Simulation summary

## aluminum tetraoxycarbide (Cmc21, orthorhombic)
TPSS results
ΔH_f: -2.38 eV/atom
experimental value: formation enthalpy = -2303 kJ/mol (powder, 298.15 K, vapour pressure measurements)

## CoSCl (C2/m, monoclinic)
rev-vdW-DF2 results
ΔH_f: -0.70 eV/atom

## Ni2AgCu2In (P-6m2, hexagonal)
AM05 results
remark: doubtful: it includes the strain energy of another functional's geometry
ΔH_f: 0.16 eV/atom

## CdSn2Se3 (Immm, orthorhombic)
SOGGA results
ΔH_f: -0.44 eV/atom

## Ta6V6PdPt3 (R3)
r2SCAN results
ΔH_f: -0.37 eV/atom

## Na2AuGaF6 (C2/m, monoclinic)
PBEsol results
ΔH_f: -2.22 eV/atom

## Pb3Sn3Se5Te (C2/m, monoclinic)
PET-OMAD-S (machine-learned potential) results
ΔH_f: -0.44 eV/atom

## HfFePb2O6 (Fm-3m, cubic)
PBEsol results
remark: doubtful
ΔH_f: -1.92 eV/atom